Within PET-OMat-S (machine-learned potential), LiScHfCoCu2Al3 (Pm) is found to have a K0 of 95 GPa. Within MACE-MPA-0 (machine-learned potential), LiNbRhGa (F-43m) is found to have a K0 of 176 GPa. Within PET-MAD-S 1.6 (machine-learned potential), Mg5CdS2Se4 (P1) is found to have a K0 of 51 GPa. Sr5CaO6 (C2/m) was studied in MACE-MPA-0 (machine-learned potential), where its K0 equals 88 GPa. Within PET-OMat-S (machine-learned potential), NbCu2 (Immm) (remark: doubtful: it relaxed to a cell whose proportions differ from the given one's by over 8%) is found to have a K0 of 160 GPa. Within DFT (PBEsol), In5AsSb4 (I-4) is found to have a K0 of 45 GPa. Within AM05, RbIn3I4 (Cmmm) is found to have a K0 of 14 GPa. Within SevenNet-l3i5 (machine-learned potential), Mn2CrSi (I4/mmm) (remark: doubtful: it relaxed to a cell whose proportions differ from the given one's by over 8%) is found to have a K0 of 257 GPa. MoCrGaC (P-3m1) was studied in PET-OMat-S (machine-learned potential), where its K0 equals 162 GPa. VTaGe (I4/mmm) was studied in HSE06 hybrid DFT (remark: doubtful: the cell is unstable against strain in DFT), where its K0 equals 176 GPa. Co3Ni2Cu2 (R3m) was studied in EAM (force field), where its K0 equals 155 GPa. Within DFT (PBEsol), In2Al3As4Sb (Imm2) (on the lattice of Ga2Al3As4Sb) is found to have a K0 of 87 GPa. SrPb3Po4 (Pm-3m) was studied in DFT (PBEsol), where its K0 equals 39 GPa. AlInSe3 (R3m) was studied in r²SCAN+D3(BJ), where its K0 equals 37 GPa. Within r2SCAN meta-GGA, SrPdGe3 (I4mm) is found to have a K0 of 80 GPa. Al6P3AsSb2 (P3m1) (on the lattice of Ga6P3AsSb2) was studied in r2SCAN meta-GGA, where its K0 equals 76 GPa. Within MACE-MPA-0 (machine-learned potential), Ag5Au2 (I4/mmm) is found to have a K0 of 93 GPa. GaBN2 (P-4m2) was studied in r2SCAN meta-GGA, where its K0 equals 268 GPa. Within r2SCAN meta-GGA, auricupride (Cu3Au) is found to have a K0 of 161 GPa. In experiments on it, the bulk modulus is 152 GPa. Within r2SCAN meta-GGA, MoZn6 (Fm-3m) is found to have a K0 of 107 GPa. Within r2SCAN meta-GGA, MoRuGe (P-6m2) is found to have a K0 of 251 GPa. Ba2Ca2Sb2Se (I4/mmm) was studied in SevenNet-0 (machine-learned potential), where its K0 equals 26 GPa. Zr2ZnAl (Pmmm) was studied in HSE06 hybrid DFT, where its K0 equals 106 GPa. Within PET-OMat-S (machine-learned potential), Y2Ag2Ga3 (C2/m) is found to have a K0 of 74 GPa. Within PET-OMat-S (machine-learned potential), MoIr7 (P-6m2) is found to have a K0 of 328 GPa. NaBaLaBr6 (P3) was studied in MACE-MPA-0 (machine-learned potential), where its K0 equals 28 GPa. Within PET-OMat-S+D3(BJ) (machine-learned potential), MgSc2Se4 (I-4) is found to have a K0 of 27 GPa. Li2FeO4 (Cmcm) was studied in PET-OMat-S (machine-learned potential) (remark: not the ground state), where its K0 equals 51 GPa. CaAuIn3 (I4mm) was studied in r2SCAN meta-GGA, where its K0 equals 58 GPa. ordered MgTe0.2Se0.8 (Immm) was studied in vdW-DF-cx, where its K0 equals 56 GPa. Within PET-OMat-S (machine-learned potential), AgCu2PTe4 (P1) is found to have a K0 of 41 GPa. La6Bi3PSe2 (C2/m) was studied in DFT (PBEsol), where its K0 equals 63 GPa.